| Crystal | Space group | System | measured | Functional | Remark | Result |
|---|---|---|---|---|---|---|
| trigonal Mg8S4Te3Se | P3m1, trigonal | - | - | PBE | - | electron band mass 0.24 m0 |
| rhombohedral lithium nitrate | R-3c, rhombohedral | - | - | PBE | doubtful | electron band mass 5.09 m0 |
| orthorhombic Sr2CdWO6 | Imm2, orthorhombic | - | - | r2SCAN | - | ΔE relative to I4/m 51.97 meV/atom |
| cubic Sr2MgIrO6 | Fm-3m, cubic | biaxial ε_∥ = +2%, (111) plane | - | LAK | - | DOS within ~0.2 eV of E_F 0.725 states/eV per atom |
| trigonal GeSi4C4Sn | P3m1, trigonal | biaxial ε_∥ = +1%, (10-10) plane | - | GFN1-xTB (tight binding) | - | DOS within ~0.2 eV of E_F 0.176 states/eV per atom; strain-induced change in total energy 3.038 meV/atom; mean in-plane stress (negative in compression) 3.180 GPa |
| orthorhombic Ti4MoCN4 | Imm2, orthorhombic | uniaxial [010] strain of +2.25% | - | r2SCAN | - | DOS within ~0.2 eV of E_F 0.471 states/eV per atom |
| tetragonal MgVO2S | P4/mmm, tetragonal | - | - | MACE-MPA-0 (machine-learned potential) | - | elastic constant C44 9.50 GPa; isotropic Poisson ratio (VRH) 0.319 |
| orthorhombic Ga5AlP3As3 | Pmm2, orthorhombic | under uniaxial strain of +2% in the [001] direction, other dimensions fixed | - | PBE | - | calculated E_g (direct) 1.113 eV |
| cubic lithium oxide | Fm-3m, cubic | biaxial ε_∥ = +3.6%, (001) plane | unstrained Li2O (antifluorite, Fm-3m): highest zone-centre phonon 520 cm⁻¹ (powder, Raman spectroscopy) | PBE | without LO-TO splitting | maximum zone-center phonon frequency (no LO-TO splitting) 533 1/cm |
| cubic BaTiO3 | Pm-3m | - | band gap 3.41 eV (thermal gap from high-temperature equilibrium conductivity (above 600 C), conductivity minimum vs PO2) | GW (G₀W₀@LDA) | - | calculated E_g 3.1 eV |
| SbInSe2Te | - | two-dimensional crystal, biaxial strain ε_∥ = +2% | - | PBE+D3 | without LO-TO splitting | maximum zone-center phonon frequency (no LO-TO splitting) 181 1/cm |
| monoclinic BAl3N4 | Cm, monoclinic | - | - | PBE0 | - | calculated E_g (direct) 5.621 eV |
| TiCo | Pm-3m | - | - | PBEsol | not the ground state; doubtful | spin polarisation in the vicinity of the Fermi level 16.32 % |
| tetragonal TaNbCo6 | P4/mmm, tetragonal | - | - | PBE | - | DOS within ~0.2 eV of E_F 0.917 states/eV per atom |
| rhombohedral ZnGaPS | R3m, rhombohedral | biaxial ε_∥ = -1.5%, (0001) plane | - | PBEsol | - | low-frequency dielectric constant 11 |
| GaAlN2 | P3m1 | +0.5% biaxial strain in the (0001) plane | - | r2SCAN | - | calculated E_g (direct) 3.358 eV |
| orthorhombic BaCa2Bi2 | Cmc21, orthorhombic | - | - | MACE-MPA-0 (machine-learned potential) | - | volume 38 Å³/atom |
| Ge15Si | P3m1 | +1.2% biaxial strain in the (0001) plane | - | Tersoff (force field) | - | volume 23 Å³/atom |
| trigonal Pb2SSe | P3m1, trigonal | - | - | r2SCAN | without LO-TO splitting | maximum zone-center phonon frequency (no LO-TO splitting) 157 1/cm |
| tetragonal CdMnTe2 | P4/mmm, tetragonal | - | - | r2SCAN | not the ground state; doubtful: it includes the strain energy of another functional's geometry | formation energy from the elements -0.4 eV/atom |
| BaPbTi2O6 | Pmm2 | - | - | PBEsol+U | doubtful | directional harmonic mean hole mass ⟨1/m_h*⟩⁻¹ 0.890 m0 |
| antimony telluride | - | two-dimensional crystal | - | TPSS | - | electron affinity (EA) 4.3 eV |
| Sr2TiRuO6 | I4/m | - | - | MACE-MPA-0 (machine-learned potential) | - | volume 12 Å³/atom |
| tetragonal RbK2Mn2F7 | I4/mmm, tetragonal | biaxial ε_∥ = +0.5%, (001) plane | - | vdW-DF | not the ground state | magnetization M 0.8 μB/atom |